Calculated properties

Q: What does DFT (PBE) give for Pb₂SnTiO₆ (Amm2)?
A: The formation energy is -1.83 eV per atom.

Q: What does HSE06@PBE give for MgZnO2 (P4/mmm) (-1.6% uniaxial strain along [110])?
A: The theoretical band gap is 3.29 eV.
Measurements on MgZnO2 (alloy, P63mc) find a band gap of 4.5 eV (film).

Q: What does DFT (PBEsol) give for GeSi₆C (Pm) ((010) plane strained biaxially by +1%)?
A: The lattice constant a is 6.442 Å, the lattice constant b is 3.634 Å, the lattice constant c is 6.465 Å, the density is 2.942 g/cm³, the mean distance to the nearest neighbour is 2.157 Å and the shortest distance from C to its first shell of neighbours is 1.995 Å.

Q: What does DFT (PBEsol) give for W2MoSi6 (C222) (-1% biaxial strain in the (010) plane)?
A: The lattice constant a is 4.530 Å, the lattice constant b is 7.977 Å, the lattice constant c is 6.527 Å, the density is 8.901 g/cm³, the mean distance to the nearest neighbour is 2.532 Å and the shortest distance from Mo to its first shell of neighbours is 2.541 Å.

Task: estimate the DFT (PBE) result for MgZnS₂ (P4/mmm) (at the lattice parameters of MgZnSe₂).
Answer: elastic constant C44 43.38 GPa, Poisson's ratio (Hill average) 0.237, longitudinal speed of sound in a polycrystal 4.687 km/s, transverse speed of sound in a polycrystal 2.753 km/s and elastic Debye temperature 333.8 K

Task: estimate the hybrid DFT (HSE06) result for an atomically thin sheet of HgZnBr₄.
Answer: theoretical band gap 3.19 eV

Task: estimate the DFT (PBEsol) result for PbSrHf₂O₆ (P4mm).
Answer: volume 14.0 Å³ per atom

Task: estimate the DFT (PBE) result for InGaPSb (P3m1) (at the lattice parameters of InGaAsSb).
Answer: elastic constant C44 22.75 GPa

Task: estimate the PBE0@PBE result for alpha-quartz-type AlPO₄ (uniaxially strained by +3% along [112̄0], zero transverse strain).
Answer: theoretical band gap 8.28 eV
In experiments on unstrained AlPO4 (phase not stated), the optical gap is 8.1 eV.

Task: estimate the DFT (PBEsol) result for VWGeSi3 (Amm2).
Answer: formation energy -0.39 eV per atom

Q: What does CHGNet 0.3.0+D3(BJ) (machine-learned potential) give for Co₂GeSi (P2₁) (uniaxial strain ε = +2% along [100])?
A: The energy relative to the unstrained cell is 1.431 meV/atom and the uniaxial stress, positive in tension is 1.841 GPa.

Task: estimate the DFT (PBEsol) result for TbGaAs (P6̄m2).
Answer: net magnetic moment 1.91 μB per atom

Task: estimate the WC result for GdYSi₄ (I4̄m2).
Answer: density of states within about 0.2 eV of the Fermi level 0.475 states/eV per atom, spin polarisation near the Fermi level -13.69 % and largest spin moment on one atom 6.877 μB

Task: estimate the PBE0 result for GaAlSb₂ (P4̄m2).
Answer: theoretical smallest direct gap 1.816 eV

Q: What does r2SCAN+D3(BJ)-ATM give for K₃TaO₈ (I4̄2m)?
A: The mean electron effective mass is 1.50 electron masses.

Task: estimate the SevenNet-l3i5 (machine-learned potential) result for NiAg (Pm3̄m).
Answer: volume 14.6 Å³ per atom